Calculated properties

Ni3Sn4 (C2/m) by rev-vdW-DF2 → unit-cell parameter a 12.251 Å, b-axis length 4.063 Å, length of lattice vector c 5.244 Å, crystallographic angle β 104.89 ° [expt.: a = 12.214, b = 4.06, c = 5.219 Å (diffraction, on the paper's own axes)]
CsCl-type rhodium aluminide by DFT-r2SCAN → unit-cell parameter a 2.977 Å [expt.: a = 2.99 Å (CsCl type)]